crystal; space group; experiment; method; remark; result
Cs₁₂Cr₅O₁₆F₇; R3; -; r²SCAN+U; the magnetic order is undecided; "largest atomic magnetic moment 2.41 μ_B; saturation magnetic polarisation Js 0.04 T; energetic preference for ferromagnetism over the lowest-lying alternative ordering 0.0 meV per magnetic atom"
L21 GdAg₂In; -; -; r2SCAN; -; "D_calc 9.47 g cm⁻³; energy above the lowest-energy combination of other phases -20 meV atom⁻¹; atomization energy per atom 3.42 eV atom⁻¹; DOS at EF 0.33 per eV per atom"
Rh₈IrAg₃Zn₁₂; I4/mmm; -; r2SCAN; -; "shear modulus 76 GPa; E-modulus 199 GPa"
TaWTe₄; Pmn2₁; -; r²SCAN+rVV10; -; magnetic moment per atom 0.0 μB/atom
WC-type ZrS; -; -; the RPA on formation and cohesion (on PBE's orbitals); -; "ACFDT-RPA formation energy -1.84 eV atom⁻¹; cohesive energy in the random-phase approximation 6.13 eV atom⁻¹"
CsV₂OS₂; P4/mmm; -; r²SCAN+rVV10; -; enthalpy of formation -1.8 eV atom⁻¹
FeScO₃; R3m; -; r²SCAN+U+rVV10; -; "D_calc 4.40 g cm⁻³; energy above the lowest-energy combination of other phases 54 meV atom⁻¹"
CuCdPS₄; I4̄; -; r2SCAN; -; enthalpy of formation -0.5 eV atom⁻¹
RbAgCl4; I4/mcm; -; r²SCAN+rVV10; -; calculated E_gap 1.0 eV
CrO₂H; R3̄m; Cr2O3(H2O) (phase not stated): formation enthalpy -358 kcal/mol (298 K); r2SCAN; -; enthalpy of formation -1.9 eV atom⁻¹
La₂NiMnO₆; Fm3̄m; "La2NiMnO6 (P21/c): saturation moment per atom 0.439 μB (polycrystal, 5 K, magnetization up to 5 T); La2NiMnO6 (double perovskite): ordered moment 3 μB (ceramic, for Mn, neutron diffraction)"; r2SCAN; -; "largest atomic magnetic moment 2.63 μ_B; saturation magnetic polarisation Js 0.51 T; energetic preference for ferromagnetism over the lowest-lying alternative ordering 18 meV per magnetic atom"
Rb₂PtAs₂S₆; P3̄; -; r²SCAN+rVV10; -; "D_calc 4.32 g cm⁻³; energy above the lowest-energy combination of other phases 5 meV atom⁻¹; atomization energy per atom 3.62 eV atom⁻¹"
RaBaCd₄As₄; P4/mmm; -; HSEsol; -; "calculated smallest direct gap 0.40 eV; calculated SOC-corrected band gap 0.36 eV; D_calc 7.10 g cm⁻³; energy above the lowest-energy combination of other phases 43 meV atom⁻¹"
MnRhAs; F4̄3m; -; PBE; -; enthalpy of formation -0.2 eV atom⁻¹
LuAgSe2; R3m; -; HSE06; -; calculated E_gap 1.7 eV
KZnSb₅O₁₂; C2/m; -; r2SCAN; -; magnetic moment per atom 0.0 μB/atom